{"compound": "epsilon-dititanium nitride", "expt.": "volume 12.37 Å³/atom (diffraction)", "method": "r²SCAN", "atomic volume [Å^3/atom]": 12.3}
{"compound": "Pt-Al compound PtAl5", "space_group": "#140", "method": "r²SCAN", "incompressibility [GPa]": 112}
{"compound": "sulvanite Cu3NbTe4", "space_group": "P-43m", "method": "r2SCAN, of the electrons alone, at long wavelengths", "refractive index n": 3.066, "optical birefringence": 0.000}
{"compound": "magnesium niobium nitride Mg2NbN3", "space_group": "#15", "method": "r²SCAN", "κL along the highest-κ direction at room temperature (r2SCAN, BTE) [W/(m K)]": 31.97, "lattice thermal conductivity enhancement on isotopic purification at room temperature (r2SCAN) [%]": 1.27}